Simulation summary

Formula  Symmetry  System  Theory  Remark  Result  expt.
GaP (gallium phosphide)  -  (110) face, 5.8 Å thick layer  HSE06@PBE  -  calculated energy band gap 1.10 eV  bulk GaP (cubic, F-43m): band gap = 2.26 eV (300 K)
MgC4H4O4  C2  neutral H interstitial (H_i), 26 atoms per supercell  hybrid DFT (HSE06)  -  calculated max. energy gap near EF 3.849 eV; calculated gap between the highest occupied and lowest unoccupied levels 2.569 eV; cell spin magnetic moment 1 Bohr magnetons; maximum site-projected spin moment 0.379 Bohr magnetons  -
ferroelectric orthorhombic hafnia  -  (100) face, 5.2 Å thick layer  DFT-PBE  -  ionization potential 7.24 eV  -
BiSnSbTe4  -  neutral Te on the Bi site (Te_Bi) in a sheet, pure-element reservoirs, 28-atom supercell  DFT-PBE  -  defect formation energy 1.29 eV  -
Ga2PSb  P-4m2  neutral P on the Ga site (P_Ga), pure-element reservoirs, 32-atom supercell  optB88-vdW  doubtful: it includes the strain energy of another functional's geometry  defect formation energy 1.75 eV  -
InGaNAs  P3m1  (11-20) surface, 3.7 Å film  DFT (r2SCAN)  -  surface energy per unit area 0.52 J m⁻²  -
AlGaSc2N4  I-4  neutral Ga monovacancy (V_Ga), 32 atoms per supercell  DFT-PBEsol  doubtful: the moment doesn't fit the electron count, so bands are partly filled on this k-mesh  calculated max. energy gap near EF 2.212 eV; calculated gap between the highest occupied and lowest unoccupied levels 0.000 eV  -
ZnSn5O6  Pm  freestanding sheet, N = 2 layers  PBE+D3(BJ)  doubtful  electron affinity 3.06 eV  -
Cu2Th  P6/mmm  -  DFT-PBEsol  -  E_form -0.18 eV per atom  -
NiBe  -  (110) thin film, approximately 11 Å thick, with Zn on the outermost Be sites  DFT-PBEsol  -  mean NN distance 2.231 angstrom; thickness d from the bottommost to the topmost atom 10.44 angstrom; separation between a replacement atom and the closest atom in the rest of the thin film 2.369 angstrom  -
ZnMg5O6  Cmmm  (010) face, 19.0 Å thick layer  rigid-ion Morse (force field)  -  surface energy per unit area 1.10 J m⁻²  -
AlInPt  F-43m  (110) face, 8.8 Å thick layer  DFT-PBE  doubtful  DOS near EF (about ±0.2 eV) 0.439 states/eV per atom  -
InAlN2  Pna21  (100) surface, 8.6 Å film  LAK  -  ionization potential 5.43 eV  -
HfZr2Ti3N6  C2/m  (100) surface, 4.7 Å film  optB88-vdW  -  DOS near EF (about ±0.2 eV) 0.673 states/eV per atom  -
CdCl2  R-3m  sheet, 1 layer  DFT (LDA)  -  energy of cleavage 0.22 J m⁻²  -
rocksalt tantalum carbide  Fm-3m  -  DFT-PBEsol  doubtful  DOS near EF (about ±0.4 eV) 0.301 states/eV per atom  -
ZrHf2CN2  P-3m1  neutral Zr monovacancy (V_Zr), pure-element reservoirs, 24-atom supercell  MACE-MPA-0 (machine-learned potential)  -  defect formation energy 3.10 eV  -
WSSe  R3m  freestanding sheet, N = 4 layers  PET-OMat-S+D3(BJ) (machine-learned potential)  -  energy of cleavage 0.57 J m⁻²  -
K4Br3Cl  Im-3m  -  r²SCAN+D4  -  calculated energy band gap 5.02 eV  -
In3As2Sb  P3m1  -  DFT-PBEsol  -  cell parameter a 4.411 angstrom; lattice parameter c 10.81 angstrom; crystal density 5.617 g/cm^3; mean NN distance 2.664 angstrom; smallest interatomic separation 2.629 angstrom  -
Si (silicon)  C2/m  -  DFT-PBEsol  -  mean atomic volume 20.9 A^3/atom  Si (Fd-3m): volume = 20.02 Å³/atom (diffraction)
NiPt2Fe  Pmmm  (110) face, 6.5 Å thick layer  optB88-vdW  -  vacuum work function 5.20 eV  -
α-TiO  C2/m  (010) surface, 6.2 Å film  SevenNet-0 (machine-learned potential)  -  surface energy per unit area 0.78 J m⁻²  -
SnGeSe4  P-3m1  -  rev-vdW-DF2  -  DOS near EF (about ±0.4 eV) 0.374 states/eV per atom  -